Calculated properties

[rMS-RPBEl] Mo5S7SeTe2, sheet (remark: doubtful): ionization energy = 5.43 eV
[MS1] Ba8Pt5 (Amm2, orthorhombic): D(E) averaged from about 0.4 eV below to about 0.4 eV above EF = 0.603 states/eV per atom
[HSE06 hybrid DFT] CoRu2Sc3 (C2/m, monoclinic), Fe_Ru, 1 in 8 (remark: doubtful: the cells may be in different spin or electronic states, so their differences needn't come from the stated change): energy of substitution = -0.99 eV
[HSE06 hybrid DFT] ZrPtZn2 (F-43m), (110) surface, 8.9 Å film: D(E) averaged from about 0.2 eV below to about 0.2 eV above EF = 0.512 states/eV per atom
[r2SCAN meta-GGA] CrB-type BNi, In_Ni, 1 in 12: a-axis length = 3.035 Å, cell length b = 7.423 Å, c-axis lattice parameter = 2.989 Å, average bond length at the dopant site (7 nearest neighbors) = 2.362 Å, volume change per atom = 6.607 %
[AM05] CaO4Sr3 (Pm-3m, cubic), He_i^{×}, 32-atom cell, from the pure elements (remark: doubtful: it includes the strain energy of another functional's geometry): defect formation energy = 1.23 eV
[DFT (PBEsol)] CGa2NV6 (C2/m, monoclinic): heat of formation = -0.64 eV/atom
[PET-OMAD-S (machine-learned potential)] MgPd6Zn5 (Cmmm, orthorhombic) (remark: without LO-TO splitting): highest phonon wavenumber at q = 0 (without LO–TO splitting) = 295 cm⁻¹
[MACE-MPA-0 (machine-learned potential)] AuInNi2Sb (P3m1, trigonal): volume per atom = 17.5 A^3/atom
[HSE06 hybrid DFT] AlRu4Ta2Ti(110) surface (P4/mmm, tetragonal), 8.7 Å film: calculated band gap Eg = 0.00 eV
[DFT-LDA] CoSn4(100) surface (P4/nbm, tetragonal), 9.3 Å film: calculated band gap Eg = 0.00 eV
[HISS] Zr3C2S (P63/mmc): D(E) averaged from about 0.4 eV below to about 0.4 eV above EF = 0.167 states/eV per atom
[r2SCAN meta-GGA] Al2CrMnRh4 (P4/mmm, tetragonal), W_Cr, 1 in 4: D(E) averaged from about 0.4 eV below to about 0.4 eV above EF = 0.374 states/eV per atom, spin polarization ratio near the Fermi energy = 69.69 %, total spin moment ms of the cell = 28.33 μB, maximum local spin moment = 3.957 μB
[r2SCAN meta-GGA] BaCuSn(110) surface (C2/m, monoclinic), 8.3 Å film (remark: doubtful: this method may have relaxed the cell to another structure than the given one): surface energy γ = 0.80 J/m^2
[r2SCAN+SOC] Al4Rh5Zr(101) surface (P4/mmm, tetragonal), 8.7 Å film: surface energy γ = 2.55 J/m^2
[MS0] Cd2HgMg2Te5(100) surface (Imm2, orthorhombic), 9.2 Å film: ionization energy = 5.60 eV
[HSE06 hybrid DFT] RuIr2Si2 (P-3m1), Au substituting for Ir, 1 in 12: energy of substitution = 0.93 eV
[vdW-DF3-opt1] BaO8SrW2 (I-4m2, tetragonal) (remark: doubtful): reciprocal of the direction-averaged inverse hole effective mass = 2.633 m0
[HSE06 hybrid DFT] Ag2GeSSe2(010) surface (Cmc21, orthorhombic), 7.1 Å film: surface energy γ = 0.16 J/m^2
[PBEsol+D3(BJ)] C6Si5Sn (P-4m2, tetragonal), Sb_Sn, 1 in 4: calculated widest band gap in the vicinity of the Fermi level = 0.920 eV, calculated HOMO-LUMO gap = 0.000 eV
[PBEsol0+SOC] Cl2I2In2RbTl (P2/m, monoclinic): calculated band gap Eg = 2.89 eV
[r2SCAN meta-GGA] MgRh2Zn2 (P4/mbm, tetragonal): heat of formation = -0.42 eV/atom
[HSE06 hybrid DFT] ZrMo2B4 (Immm): D(E) averaged from about 0.2 eV below to about 0.2 eV above EF = 0.281 states/eV per atom
[optB88-vdW] F6SrTi (Fm-3m, cubic) (remark: doubtful): electron effective mass = 4.60 m0
[r2SCAN meta-GGA] Pd3Ni3In14 (R3m), Pb substituting for In (next to 4 In and 3 Ni), 1 in 28 (remark: doubtful: the k-mesh, or the interpolation on it, may be too coarse): D(E) averaged from about 0.4 eV below to about 0.4 eV above EF = 0.234 states/eV per atom
[r2SCAN meta-GGA] NiRhCo8Pt (Cm): heat of formation = -0.04 eV/atom
[HSE06 hybrid DFT] Bi4MoO12W (C2, monoclinic): calculated band gap Eg = 3.05 eV [experiment: Bi4MoO12W (alloy, Pca21): band gap 2.59 eV (diffuse reflectance)]
[DFT (PBEsol)] Ag2F8Rh(100) surface (C2/m, monoclinic), 9.6 Å film: workfunction = 7.18 eV
[DFT (PBEsol)] Ga4Pt13Y6 (Im-3m, cubic), Ag_Pt (6-fold site), 1 in 26: energy of substitution = 2.20 eV
[PET-OMat-S (machine-learned potential)] NiAg2Al5 (R3m) (remark: without LO-TO splitting): highest phonon wavenumber at q = 0 (without LO–TO splitting) = 340 cm⁻¹
[r2SCAN meta-GGA] Ba4Bi2O (P21/m), neutral Ba vacancy (site 2 of 3), 28-atom cell (remark: doubtful: the cell, or its vacuum, may be too small for this result): calculated widest band gap in the vicinity of the Fermi level = 0.874 eV, calculated HOMO-LUMO gap = 0.874 eV
[r2SCAN+SOC] In4MgNi2 (R-3m, rhombohedral), Zn_Ni, 1 in 8: D(E) averaged from about 0.4 eV below to about 0.4 eV above EF = 0.434 states/eV per atom